WVSe4 (P21/c), no spin; DFT (PBEsol); density of states within about 0.4 eV of the Fermi level 0.726 states/eV per atom; energy relative to the ferromagnetic start 50.71 meV per V atom
Mo4S5SeTe2 (P3m1), external pressure of 4 GPa; DFT-LDA (remark: doubtful); density of states within about 0.4 eV of the Fermi level 0.102 states/eV per atom
NiCoSi4 (R-3m), (0001)-plane biaxial strain: -2.4%; DFT-LDA; density of states within about 0.4 eV of the Fermi level 0.190 states/eV per atom
PtCo2RuSi8 (Pmmm); DFT (PBEsol); density of states within about 0.4 eV of the Fermi level 0.338 states/eV per atom
CdI2-type FeI2; rev-vdW-DF2; density of states within about 0.4 eV of the Fermi level 1.030 states/eV per atom; largest spin moment on one atom 3.339 μB [experiment: ordered moment 3.7 μB (CdI2 type, for Fe)]
PtTiSi2 (Pmmm), [010] axis strained uniaxially by -1.2%; DFT (PBEsol); density of states within about 0.4 eV of the Fermi level 0.557 states/eV per atom; energy relative to the unstrained cell 0.325 meV/atom; uniaxial stress, positive in tension -0.252 GPa
W3ReS4Se4 (P3m1); DFT-LDA; density of states within about 0.4 eV of the Fermi level 0.236 states/eV per atom
Cu2SSe (P3m1), +1.5% uniaxial deformation along [0001], cell otherwise fixed; DFT-LDA; density of states within about 0.4 eV of the Fermi level 0.352 states/eV per atom
Fe3Co4Pd5 (Pmmm); DFT-LDA; density of states within about 0.4 eV of the Fermi level 0.964 states/eV per atom; spin polarisation near the Fermi level -63.78 %; largest spin moment on one atom 3.011 μB
FeLiAs (P4/nmm), spins antiparallel between neighbouring (001) planes; DFT (PBE); density of states within about 0.4 eV of the Fermi level 0.616 states/eV per atom; largest spin moment on one atom 0.437 μB; energy relative to the ferromagnetic start 1.03 meV per Fe atom
Ni2ZnO4 (Fd-3m); DFT (PBEsol) (remark: doubtful: the average over energy may be far from the value at the Fermi level itself, and can even change the other way); density of states within about 0.4 eV of the Fermi level 0.537 states/eV per atom; spin polarisation near the Fermi level 81.12 %
Mo2WTaSe8 (Cm), [010] axis strained uniaxially by +1.5%; GFN1-xTB (tight binding); density of states within about 0.4 eV of the Fermi level 0.308 states/eV per atom; energy relative to the unstrained cell 1.965 meV/atom; uniaxial stress, positive in tension 2.061 GPa
Mn2PBr (P-6m2); rev-vdW-DF2; density of states within about 0.4 eV of the Fermi level 0.749 states/eV per atom; spin polarisation near the Fermi level -55.44 %; largest spin moment on one atom 4.033 μB
Mo4W4Nb3Ta (Cm), +3% uniaxial deformation along [100], cell otherwise fixed; r2SCAN meta-GGA (remark: doubtful: the k-mesh, or the interpolation on it, may be too coarse); density of states within about 0.4 eV of the Fermi level 0.555 states/eV per atom
Al6Cu2IrMn3 (P2/m), external pressure of 4.5 GPa; DFT-LDA; density of states within about 0.4 eV of the Fermi level 0.526 states/eV per atom; spin polarisation near the Fermi level -33.34 %; largest spin moment on one atom 1.939 μB
Pb3Si3P8 (P-6); DFT-LDA; density of states within about 0.4 eV of the Fermi level 0.400 states/eV per atom
delta-MoN (P63mc), +1% biaxial strain in the (0001) plane; rev-vdW-DF2; density of states within about 0.4 eV of the Fermi level 0.388 states/eV per atom
ZnMnTe2 (Pmmm), +0.75% biaxial strain in the (010) plane; revTPSS; density of states within about 0.4 eV of the Fermi level 0.251 states/eV per atom; largest spin moment on one atom 4.064 μB
TaV2C3 (P-6m2); r2SCAN meta-GGA; density of states within about 0.4 eV of the Fermi level 0.541 states/eV per atom
FePO4 (Cmcm); DFT (PBE) (remark: not the ground state); density of states within about 0.4 eV of the Fermi level 0.145 states/eV per atom; spin polarisation near the Fermi level -15.89 %; largest spin moment on one atom 4.205 μB [experiment: FePO4 (Pnma): ordered moment 4.15 μB (for Fe, at 2 K, by neutron diffraction, on a powder)]
Pd3As2Se2 (C2/m); optB88-vdW; density of states within about 0.4 eV of the Fermi level 0.380 states/eV per atom
ZrNb3O8 (I-42m); DFT (PBE) (remark: doubtful); density of states within about 0.4 eV of the Fermi level 0.746 states/eV per atom
Sn6Cu5Pt (C2/m); DFT (PBE); density of states within about 0.4 eV of the Fermi level 0.331 states/eV per atom
AlNb4C3 MAX phase; revTPSS; density of states within about 0.4 eV of the Fermi level 0.290 states/eV per atom
cinnabar-phase HgSe; r2SCAN meta-GGA; density of states within about 0.4 eV of the Fermi level 0.338 states/eV per atom
Pt2NbSi3 (Pmc21); DFT (PBE); density of states within about 0.4 eV of the Fermi level 0.300 states/eV per atom
Sc (Im-3m); r2SCAN meta-GGA; density of states within about 0.4 eV of the Fermi level 1.988 states/eV per atom; shear modulus (Hill average) 13.84 GPa; Young's modulus (Hill average) 38.30 GPa; energy relative to the hcp structure 77.73 meV/atom; Poisson's ratio (Hill average) 0.384 [experiment: Sc (P63/mmc): shear modulus 29.4 GPa (298 K), Poisson's ratio 0.279 (polycrystal, 295 K); Sc (α, hcp, P63/mmc): Young's modulus 75.2 GPa (300 K)]
NiCo5Fe6 (Cmmm), (001)-plane biaxial strain: +0.5%; r2SCAN meta-GGA; density of states within about 0.4 eV of the Fermi level 0.617 states/eV per atom; spin polarisation near the Fermi level -56.60 %; largest spin moment on one atom 3.101 μB; energy relative to the unstrained cell 0.363 meV/atom; mean in-plane stress, positive in tension 1.163 GPa
Pt4SSe4Te3 (Cm); r2SCAN+D3(BJ); density of states within about 0.4 eV of the Fermi level 0.260 states/eV per atom
TaNbN2 (P-6m2), P-6m2 order with 50% unlike pairs; DFT (PBE); density of states within about 0.4 eV of the Fermi level 0.189 states/eV per atom
Ni9PtFeMn (P4mm); SCAN; density of states within about 0.4 eV of the Fermi level 0.779 states/eV per atom; spin polarisation near the Fermi level -55.36 %; largest spin moment on one atom 3.657 μB
AlV2Ti2N3 (P63mc), external pressure of 4 GPa; DFT (PBE); density of states within about 0.4 eV of the Fermi level 0.564 states/eV per atom